Computed values

With DFT-r2SCAN, we obtain for La2SbH3 (space group C2/m) a ρ of 5.91 g/cm3, a signed distance to the hull of all other phases (positive above) of 11 meV atom⁻¹ and an atomisation energy per atom of 3.86 eV per atom.

With DFT-r2SCAN, we obtain for Bi₈CuAl₇B₁₆O₄₈ (space group P1) an elastic shear modulus of 20 GPa and a Young's modulus of 48 GPa.

With DFT-r2SCAN, we obtain for OsW₂Ti₈ (space group C2/m) a ρ of 8.76 g/cm3, a signed distance to the hull of all other phases (positive above) of 38 meV atom⁻¹, an atomisation energy per atom of 5.74 eV per atom and an electronic density of states at the Fermi level N(E_F) of 1.04 per eV per atom.

With r²SCAN+U, we obtain for Ni₈TlB₁₅O₃₂ (space group P1) a maximum local magnetic moment of 1.73 μ_B, a J_s of 0.00 T and an energy by which FM order is favored over the best competing order of -5.8 meV per magnetic atom.

With DFT-r2SCAN, we obtain for Pd₅Si₂ (space group C2/c) an elastic shear modulus of 33 GPa and a Young's modulus of 94 GPa.

With r²SCAN+U+rVV10, without spin-orbit coupling, averaged at 300 K, over all directions, we obtain for perovskite CrCaO₃ an average effective mass of holes of 4.88 mₑ.

Calculations on the (0001) surface of MgTi3Ni4 (space group R-3m) with PET-MAD, on structures that it relaxed and DFT didn't (remark: on the Ni side of (0001), with the saddle 2.41 eV below the gas) yield a N₂ dissociation barrier starting from the gas-phase molecule, with energies and relaxed structures from a machine-learned interatomic potential of 0.00 eV.

Calculations on Dy4As3S (space group I4/mmm) with DFT-r2SCAN yield a bulk elastic modulus of 89 GPa.

Calculations on the (111) face of orthorhombic SnPd with DFT-r2SCAN yield a surface energy of 1.02 J/m^2.

With DFT-r2SCAN, we obtain for the (010) face of WMg₃N₄ (space group Pmn2₁) a surface energy of 1.23 J/m^2.

Calculations on Ag₃Ca₅ (space group I4/mcm) with DFT-r2SCAN yield a ρ of 3.68 g/cm3, a signed distance to the hull of all other phases (positive above) of -5 meV atom⁻¹, an atomisation energy per atom of 2.64 eV per atom and an electronic density of states at the Fermi level N(E_F) of 0.64 per eV per atom.

With DFT-r2SCAN, we obtain for the (11-20) surface of SmFe4Co (space group P-6m2) a surface energy of 1.95 J/m^2.

Calculations on GaAs with a search for surface states (r²SCAN) yield a theoretical energy depth to which empty surface states extend into the bandgap of 0.00 eV, a theoretical in-gap extent of occupied surface states above the bulk VBM of 0.00 eV and a theoretical total in-gap energy width of surface states of 0.00 eV.

With DFT-r2SCAN, we obtain for Co₃Mn₅ (space group Cmmm) a maximum local magnetic moment of 3.42 μ_B, a J_s of 1.66 T and an absolute value of the spin polarization at E_F of 88 %.

Calculations on Ga3AsSe3 (space group Cm) with the study of doping limits (r²SCAN+rVV10, against HSE06's band edges) yield an n-type Fermi-level limit below E_C of 0.183 eV.

With DFT-r2SCAN, we obtain for the (010) face of Nb₂CdO₆ (space group Pbcn) an ionization energy of 7.66 eV.

With DFT-r2SCAN, we obtain for the (131) face of Ni₄YSi (space group Cmmm) (NSP calculation) a surface energy of 1.99 J/m^2.

Calculations on LuIn23Al8P32 (space group P-42m) with r²SCANh yield a theoretical E_g (with SOC) of 2.25 eV, a ρ of 4.30 g/cm3 and a signed distance to the hull of all other phases (positive above) of 34 meV atom⁻¹.

With DFT-r2SCAN, we obtain for a neutral missing zirconium atom (VZr) in Ti₅ZrC₃ (space group C2/m) a total magnetic moment difference (cell with one vacancy minus perfect cell) of 0.07 μ_B.

When NdKTe2 (R-3m) is measured, the volume is 36.97 Å³/atom (diffraction). With r²SCAN+rVV10, we obtain for NdKTe₂ (space group R3̄m) an average volume per atom of 37.0 Å³ per atom.

Calculations on Hf₈N₇H (space group Fm3̄m) with DFT-r2SCAN yield a magnetic moment of 0.00 Bohr magnetons per atom.

With DFT-r2SCAN, we obtain for the (021) surface of MgPt3O6 (space group Cmmm) (remark: on (021), with the saddle 1.10 eV below the gas) a dissociative adsorption barrier of gas-phase H₂O with the functional used in this calculation of 0.00 eV.

Calculations on Ge₇WTe₁₆ (space group I4̄) with r²SCAN+rVV10 yield an elastic shear modulus of 12 GPa and a Young's modulus of 29 GPa.

Calculations on GeSbSe₃ (space group P3̄1m) with HSE06+D3 yield a theoretical bandgap of 0.38 eV.